Calculations on KAs8O12(AsF6) (Pmmm) with HSE06 yield an atomic volume of 20.4 Å³/atom.

With r²SCAN, we obtain for copper iron disulfide (CuFeS2) (No. 122) a shear modulus μ of 27 GPa and a Young's modulus E of 73 GPa. Experimentally, CuFeS2 (I-42d) has a shear modulus of 26.94 GPa (tetragonal chalcopyrite, ceramic, 300 K, derived from ultrasonic sound velocities) and a Young's modulus of 69.9 GPa (tetragonal chalcopyrite, ceramic, 300 K, derived from ultrasonic sound velocities).

With Boltzmann equation in PET-OMat, on a structure that the potential relaxed and DFT didn't, we obtain for NiAs2O6 (No. 162) (temperature: 300) a mean lattice thermal conductivity κL at room temperature (BTE, machine learning potential) of 16.34 W m-1 K-1, a maximum directional lattice thermal conductivity κ_lat at room temperature (BTE with MLIP force constants) of 18.99 W m-1 K-1, a Boltzmann-transport lattice thermal conductivity κl along the poorest-conducting direction at room temperature from a machine-learned force field of 11.04 W m-1 K-1, an anisotropy factor κ_lat(max)/κ_lat(min) at room temperature from the BTE with MLIP force constants of 1.72, an isotropic average of κl at room temperature in the absence of isotopic disorder (MLFF-based Boltzmann transport calculation) of 16.48 W m-1 K-1 and a mean frequency-normalised phonon linewidth at room temperature from MLIP-based Boltzmann transport of 1.03 %.

Calculations on Pd3SnO8 (P2) with HSE06 yield a calculated smallest valence-to-conduction band separation at the same k-point of 1.74 eV.

With r2SCAN0, we obtain for Ba2Hg(BO3)2 (No. 61) (remark: without LO-TO splitting) a highest phonon wavenumber at q = 0 (without LO–TO splitting) of 1438 cm⁻¹.

With r2SCAN+rVV10, we obtain for Cu3AsS3 (No. 161) a shear modulus μ of 23 GPa and a Young's modulus E of 59 GPa.

Calculations on Ti4Be2C5 (No. 166) with r²SCAN yield a heat of formation of -0.62 eV atom⁻¹.

With HSE06, we obtain for K3LiFeH6 (No. 167) a calculated energy gap of 3.55 eV.

With r²SCAN, we obtain for Cu4Zn5Al (R-3m) a mass per unit volume of 7.90 g/cm3, an atomization energy per atom of 2.77 eV atom⁻¹ and an electronic density of states at the Fermi level N(EF) of 0.193 per eV per atom.

Calculations on Re3Ir (P63/mmc) with r²SCAN yield a R(58.4 nm) from TDDFT of 45.6 %, a R(30.4 nm) from TDDFT of 0.59 %, a TDDFT absorption depth at 58.4 nm of 3.8 nm and a TDDFT absorption depth at 30.4 nm of 27.9 nm.

Calculations on CoSc2Ta3O6F12 (P-3) with HSE06 yield a calculated energy gap of 2.29 eV.

With r2SCAN+rVV10, we obtain for ordered Cs1.5Rb0.5PbGe (No. 122) a bulk modulus K of 15 GPa.